Simulation summary

formula; symmetry; system; method; remark; result; experiment
orthorhombic Al1 Cu1 Ru2; Pmn21, No. 31; Ge replacing Al, 25% Ge; DFT-PBEsol; -; "lattice constant a 4.315 Å; b lattice parameter 4.576 Å; c lattice constant 5.277 Å; average distance from the impurity site to the 12 nearest atoms 2.646 Å; ΔV/V (per-atom volumes) 0.192 %"; -
CoMgCr4O8; F-43m; N substituting for O (next to 1 Co and 3 Cr), 6.25% N; DFT-r2SCAN; not the ground state; "lattice constant a 8.343 Å; average distance from the impurity site to the 4 nearest atoms 1.942 Å; ΔV/V (per-atom volumes) -0.492 %"; -
tetragonal Al1 O4 V2; I41/amd, No. 141; Fe replacing vanadium, 1 in 8; DFT-PBE; -; "lattice constant a 5.849 Å; c lattice constant 8.310 Å; average distance from the impurity site to the 6 nearest atoms 2.123 Å; ΔV/V (per-atom volumes) 0.132 %"; -
trigonal ordered HfS1.5Se0.5; P3m1, No. 156; -; r2SCAN+D3(BJ); -; "lattice constant a 3.663 Å; c lattice constant 11.91 Å"; -
tetragonal Ge1 Sc2 Te4; I-4m2, No. 119; -; DFT-PBE; -; "lattice constant a 5.910 Å; c lattice constant 11.70 Å; volumetric mass density 5.467 g/cc; ⟨dNN⟩ 2.910 Å; minimum atomic pair distance r_min 2.883 Å"; -
rhombohedral ordered NiGe0.25Si0.75; R3, No. 146; Fe replacing Ni (next to 1 Ge, 6 Ni and 6 Si), 25% Fe; DFT-r2SCAN; -; "lattice constant a 6.313 Å; c lattice constant 7.829 Å; average distance from the impurity site to the 13 nearest atoms 2.569 Å; ΔV/V (per-atom volumes) -2.402 %"; -
L10 CoPt; P4/mmm, No. 123; -; DFT-PBEsol; -; "lattice constant a 2.658 Å; c lattice constant 3.657 Å"; a = 2.691, c = 3.684 Å (diffraction)
rhombohedral Al2 C1 S1; R3m, No. 160; Sb replacing S, 1 in 7; DFT-PBEsol; -; "lattice constant a 3.461 Å; c lattice constant 18.40 Å; average distance from the impurity site to the 4 nearest atoms 2.543 Å; ΔV/V (per-atom volumes) 3.349 %"; -
FeAl (iron monoaluminide); -; (110)-cut slab, about 8 Å thick; DFT-PBE; -; "lattice constant a 2.882 Å; b lattice parameter 4.076 Å; ⟨dNN⟩ 2.507 Å; thickness between the outermost atoms 6.557 Å"; -
rhombohedral ordered Mg0.5Zn0.5GeO3; R3, No. 146; F replacing O (3-fold site), 1 in 24; DFT-r2SCAN; -; "lattice constant a 5.003 Å; c lattice constant 13.91 Å; average distance from the impurity site to the 3 nearest atoms 2.107 Å; ΔV/V (per-atom volumes) 2.409 %"; -
CsSc3Au2Te6; C2/m; -; DFT (LDA); -; "lattice constant a 17.29 Å; b lattice parameter 4.146 Å; c lattice constant 10.33 Å; volumetric mass density 6.855 g/cc; ⟨dNN⟩ 2.855 Å; lattice angle β of the conventional cell 110.9 deg"; -
trigonal ordered Ge0.5SiSn0.5C; P3m1, No. 156; Ga replacing Si (next to 4 Ge), 8.33% Ga; DFT-PBEsol; -; "lattice constant a 3.471 Å; c lattice constant 17.79 Å; average distance from the impurity site to the 4 nearest atoms 2.342 Å; ΔV/V (per-atom volumes) -0.187 %"; -
α-CdSO4; Pmn21; H substituting for O (site 3 of 3), 1 in 16; DFT-PBEsol; -; "lattice constant a 6.556 Å; b lattice parameter 4.797 Å; c lattice constant 4.816 Å; mean distance between the dopant and the closest atom 1.564 Å; ΔV/V (per-atom volumes) 2.882 %"; -
hexagonal MnB2 (manganese diboride); P6/mmm, No. 191; -; DFT-PBEsol; -; "lattice constant a 2.987 Å; c lattice constant 2.880 Å"; a = 3.005, c = 3.038 Å (diffraction)
monoclinic S1 Se5; C2, No. 5; Br replacing Se (site 1 of 3), 1 in 30; PBE+D3(BJ); -; "lattice constant a 12.27 Å; b lattice parameter 4.168 Å; c lattice constant 7.010 Å; average distance from the impurity site to the 2 nearest atoms 2.737 Å; ΔV/V (per-atom volumes) 1.241 %"; -
rhombohedral Al2O3 (aluminium oxide); R3m, No. 160; Si replacing Al (5-fold site), 1 in 14; DFT-r2SCAN; -; "lattice constant a 3.019 Å; c lattice constant 17.24 Å; average distance from the impurity site to the 5 nearest atoms 1.740 Å; ΔV/V (per-atom volumes) 0.645 %"; -